Compound	Symmetry	Case	Method	Remark	Result	expt.
ZrTi2Se6	R-3	+4.5% biaxial strain in the (0001) plane, other dimensions held	r²SCAN+D3(BJ)	-	lowest Γ-point phonon frequency excluding acoustic modes (imaginary reported as negative) 28.47 cm⁻¹	-
Cd2YBiO6	R3	-	DFT-PBEsol	without LO-TO splitting	ω_max(Γ) 616 cm⁻¹	-
OsLaH6	No. 166	in the ThOsH6 lattice	DFT-r2SCAN	-	net magnetization 0.12 Bohr magnetons per atom	-
Al3Cu2Ir	No. 65	-	r²SCAN+rVV10	-	volume per atom 13.0 Å³ per atom	-
CuSrSeF	No. 129	+2% strain along [110], no Poisson relaxation	DFT-PBEsol	-	strain energy per atom 2.202 meV atom⁻¹; stress along the uniaxial loading direction (positive for tension) 1.950 GPa	-
Ga7AlS8	P3m1	-	HSE06+D3(BJ)	-	computed energy gap 2.00 eV	-
GaZn2SrSi	No. 107	-	MACE-MPA-0 (machine-learned potential)	without LO-TO splitting	ω_max(Γ) 292 cm⁻¹	-
Si5GeSn4	No. 160	at 1 gigapascals	DFT-PBEsol	without LO-TO splitting	ω_max(Γ) 458 cm⁻¹	-
GaInAg2Se2Te2	No. 5	(001) plane strained biaxially by +3%	DFT-HSE06	-	computed energy gap 0.95 eV	-
YO2	P-1	-	DFT-PBEsol	-	density of states N(E) averaged over approximately E_F ± 0.2 eV 0.467 states/eV per atom	-
altaite (PbTe)	-	-	DFT-HSE06	-	volume per atom 34.6 Å³ per atom	volume 29.18 Å³/atom (diffraction)
ZnMoNbTi	No. 99	-	PET-OMat-S (machine-learned potential)	-	c44 39.11 GPa; Poisson's ratio (Voigt–Reuss–Hill average) 0.339; longitudinal sound speed in the polycrystalline material 5.233 km s⁻¹; S-wave velocity of the polycrystalline material 2.581 km s⁻¹; Debye temperature from elastic wave velocities 340.1 K	-